SevenNet-l3i5 (machine-learned potential) gives BeHg4Te5 in I-4, no. 82 a volume per atom of 33.6 Å³/atom.

r2SCAN+SOC predicts that Sc2InS in R3m, no. 160 has a volume per atom of 21.0 Å³/atom.

hybrid DFT (HSE06) gives YbHBr in P4/nmm a volume per atom of 21.5 Å³/atom.

MACE-MPA-0 (machine-learned potential) predicts that Pt3Cu4 in R3, no. 146 has a volume per atom of 13.7 Å³/atom.

hybrid DFT (HSE06) gives Pb3TeO4I2 in Amm2, no. 38 a volume per atom of 22.8 Å³/atom.

DFT (PBEsol) gives Sc4AsTe3 in I4/mmm, no. 139 a volume per atom of 23.4 Å³/atom.

r2SCAN+rVV10 predicts that Ti2CSb in R-3m, no. 166 has a volume per atom of 15.1 Å³/atom.

EAM (force field) predicts that Ti4Mo5 in Fmmm has a volume per atom of 16.4 Å³/atom.

DFT (r2SCAN) gives NdTiGe in P4/nmm, no. 129 (remark: doubtful) a volume per atom of 22.8 Å³/atom. In experiments on it, the volume is 22.06 Å³/atom (diffraction).

DFT (r2SCAN) predicts that Ni3Pd3AgBi in Amm2, no. 38 has a volume per atom of 14.7 Å³/atom.

DFT (PBEsol) predicts that thallium triiodide in Pnma, no. 62 has a volume per atom of 38.2 Å³/atom.

hybrid DFT (HSE06) predicts that HfZrTi6Mn4 in I4/mmm has a volume per atom of 15.4 Å³/atom.

DFT (r2SCAN) gives Sr3Pd7Al2 in R-3m, no. 166 a volume per atom of 19.5 Å³/atom.

MACE-MPA-0 (machine-learned potential) predicts that Zn2Ge3O8 in C2/m, no. 12 has a volume per atom of 10.9 Å³/atom. As measured, Zn2Ge3O8 (P4332) has a volume of 10.65 Å³/atom (diffraction).

hybrid DFT (HSE06) predicts that CsLiCl2 in P4/nmm, no. 129 has a volume per atom of 29.0 Å³/atom.

r2SCAN+D4+SOC gives Mg2InBi in Pmmn, no. 59 a volume per atom of 24.9 Å³/atom.

DFT (r2SCAN) gives BaAg2GeSeS3 in Cm a volume per atom of 24.5 Å³/atom.

DFT (r2SCAN) predicts that YRh4Ge2 in P42/mnm has a volume per atom of 16.1 Å³/atom.

DFT (PBEsol) gives Sc6Ru5 in Immm, no. 71 a volume per atom of 17.2 Å³/atom.

DFT (PBEsol) gives Ir8Ni in I4/mmm, no. 139 a volume per atom of 13.8 Å³/atom.

DFT (r2SCAN) gives SrHfSb2 in R-3m, no. 166 a volume per atom of 30.1 Å³/atom.

DFT (PBEsol) gives Hf2Ni2Au in P4/mbm, no. 127 a volume per atom of 15.5 Å³/atom.

DFT (PBEsol) predicts that Ca6IrAg5 in Cmmm, no. 65 has a volume per atom of 23.1 Å³/atom.

PET-OMAD-S (machine-learned potential) gives Hf3ZrPd4Ge4 in Cm a volume per atom of 17.1 Å³/atom.

hybrid DFT (HSE06) predicts that strontium orthosilicate in Fddd, no. 70 has a volume per atom of 15.1 Å³/atom.

BEEF-vdW gives Y2Ni8InSnAl4 in C2/m, no. 12 a volume per atom of 16.0 Å³/atom.

MACE-MPA-0 (machine-learned potential) predicts that Mn2FeGa in Fm-3m, no. 225 has a volume per atom of 12.6 Å³/atom.

DFT (PBEsol) predicts that TiSiGe in P2/c has a volume per atom of 14.7 Å³/atom.

DFT (r2SCAN) predicts that Na2In2AsP in P-1 has a volume per atom of 26.1 Å³/atom.

DFT (r2SCAN) gives Cd3Hg3S4Se2 in P1 a volume per atom of 26.9 Å³/atom.

DFT (PBEsol) gives Ru2AgCuNi2 in Pm, no. 6 a volume per atom of 12.8 Å³/atom.

DFT (PBEsol) gives Ba2Ca7Se3Te6 in Cm a volume per atom of 31.5 Å³/atom.